DFT results

Within DFT (LDA), Ag incorporated on the Sn sublattice in a sheet of GeSnI4 (16.7% Ag) is found to have a workfunction of 5.77 eV.

RuCo6(100) (space group C2/m, No. 12) (3.9 Å film) was studied in DFT-PBEsol, where its average nearest-neighbor distance equals 2.360 Å, its distance between the top and bottom atomic planes of the slab equals 3.050 Å and its separation of the closest pair of atoms equals 2.283 Å.

Within DFT-PBEsol, AgTaO3(11-20) (space group R-3c, No. 167) (8.2 Å film) is found to have an E_surf of 1.13 J/m^2.

The (10-10) surface of wurtzite ZnO (space group P63mc) (8.4 Å film) was studied in DFT (LDA), where its CBM depth below vacuum equals 4.93 eV. In experiments on the (10-10) surface of ZnO (P63mc), the electron affinity is 4.6 eV ((10-10) face).

Within DFT-r2SCAN, Zr3RuW2Si3 (space group Amm2, No. 38) is found to have a density of states N(E) averaged over approximately E_F ± 0.4 eV of 0.535 states/eV per atom, a spin polarisation of the electronic states near the Fermi level of 1.96 % and a largest single-site spin moment (m_max) of 0.209 Bohr magnetons.

Within PBE0@PBE, Bi3AlO6 (space group R3, No. 146) is found to have a theoretical band-gap energy of 4.02 eV.

LiBGeO4(100) (space group I-4, No. 82) (11.4 Å film) was studied in DFT-r2SCAN (remark: doubtful: it includes the strain energy of another functional's geometry), where its E_surf equals 1.61 J/m^2.

Ni2GaBi(010) (space group Pmc2_1, No. 26) (6.0 Å film) was studied in RPBE, where its density of states N(E) averaged over approximately E_F ± 0.2 eV equals 0.636 states/eV per atom.

Mg3H2Cl4(100) (space group I4/mmm, No. 139) (7.3 Å film) was studied in DFT-PBEsol, where its E_surf equals 0.14 J/m^2.

A sheet of Ti2PbBiO6 (space group R3) (1 layer) was studied in DFT-PBE, where its density of states N(E) averaged over approximately E_F ± 0.2 eV equals 0.695 states/eV per atom.

zincblende SiGe was studied in DFT-HSE06 (remark: doubtful: it includes the strain energy of another functional's geometry), where its mixing enthalpy (reference states: Si and Ge, both in space group Fd-3m) equals 41.41 meV per atom.

Within DFT-PBE, In3Ga2As3Sb2 (space group R3m, No. 160) is found to have a bulk elastic modulus of 46 GPa.

NbTiO4(100) (space group Cmmm, No. 65) (6.7 Å film) was studied in DFT-PBEsol (remark: doubtful: it includes the strain energy of another functional's geometry), where its E_surf equals 0.76 J/m^2.

NbW4 (space group I4/mmm, No. 139) was studied in PET-OMAD-S (machine-learned potential), where its min. optical phonon freq. at Γ (imag. as negative) equals 100.1 1/cm.

zincblende InAs(110) (6.6 Å film) was studied in DFT-PBE, where its average nearest-neighbor distance equals 2.670 Å, its distance between the top and bottom atomic planes of the slab equals 4.875 Å and its separation of the closest pair of atoms equals 2.654 Å.

chalcopyrite CuAlS2(110) (3.8 Å film) was studied in DFT-PBEsol, where its ionization potential (IP) equals 5.93 eV.

Within DFT-PBEsol, TiRe2 (space group P6_3/mmc, No. 194) is found to have a formation enthalpy of -0.18 eV per atom.

Within mBJ, Sb substituting for Pb in PbF2 (space group Fm-3m) (1 in 8) is found to have a total magnetic moment per cell of 1 Bohr magnetons and a largest single-site spin moment (m_max) of 0.383 Bohr magnetons.

Sb incorporated on the Si sublattice (site 4 of 6) in Ge2Si3 (space group Cm, No. 8) (1 in 18) was studied in SCAN, where its theoretical widest gap in the density of states around E_F equals 0.686 eV and its theoretical energy separation between the highest filled and lowest empty states equals 0.000 eV.

Bi3SbS4Br4 (space group Pm, No. 6) was studied in PBE+D3 (remark: doubtful: it includes the strain energy of another functional's geometry), where its excess enthalpy over a mechanical mixture of Pnma SbSBr and Pnma BiSBr equals 0.957 meV per atom.

Within DFT-r2SCAN, In5P3Sb2(11-20) (space group R3m, No. 160) (8.7 Å film) is found to have an ionization potential (IP) of 5.12 eV.

Within DFT-r2SCAN, PbS(11-20) (space group P6_3mc, No. 186) (4.1 Å film) is found to have an ionization potential (IP) of 5.03 eV. In the lab, PbS (Fm-3m) shows an ionisation energy of 5 eV (photoemission threshold).

ScGaIn2O6 (space group R3) was studied in SevenNet-0 (machine-learned potential), where its average volume per atom equals 12.7 Å³/atom.

Cs2CaZnBr6 (space group Fm-3m, No. 225) was studied in DFT-PBE, where its length of lattice vector a equals 11.13 Å, its volumetric mass density equals 4.101 g/cm³, its average nearest-neighbor distance equals 2.942 Å and its mean separation ⟨d⟩ between cesium and its 12 closest neighbors equals 3.936 Å.